Simulation summary

crystal	space group	case	method	remark	computed minimum direct band gap [eV]	lab value
Na3 O3 Sb1	No. 217	at 9 gigapascals	LAK	-	3.535	-
O4 Ru1 W1	No. 113	-	PBE	doubtful: the gap is so narrow that the bands may be crossed or inverted	0.156	-
Al1 Ga1 O3	No. 31	(001) in-plane biaxial strain of -0.5%	HSE06@PBE	-	4.344	Al1 Ga1 O3 (alloy, R-3c): band gap 6.45 eV (film, XPS energy-loss onset)
B1 Ga1 N1 P1	No. 187	-	PBE+D3(BJ)	-	0.478	-
La1 Lu1 O8 Ta2	No. 5	(100) in-plane biaxial strain of -1.2%	HSE06@PBE	-	5.963	-
Ca3Cd3Sb4	P-42m	at 6 GPa	PBEsol	-	0.729	-
rutile SnO2	No. 136	-	GW (G₀W₀@PBE)	-	2.732	band gap 3.59 eV (rutile, direct forbidden)
HfO2	P42/nmc	-3% biaxial strain in the (001) plane, other dimensions held	HSE06@PBE	-	6.584	unstrained HfO2 (monoclinic, P21/c): smallest direct gap 5.61 eV (powder, 300 K, diffuse reflectance)
Cd5 S3 Se2	No. 160	(0001) in-plane biaxial strain of +2%	PBE0	-	2.296	-
Ge3 Si5	No. 35	-	HSEsol	-	0.881	-
orthorhombic CsSnBr3	Pnma	-	LAK	-	3.063	-
In1 P1	No. 166	at 12 gigapascals	PBEsol	-	0.851	In1 P1 (F-43m) at ambient pressure: band gap 1.41 eV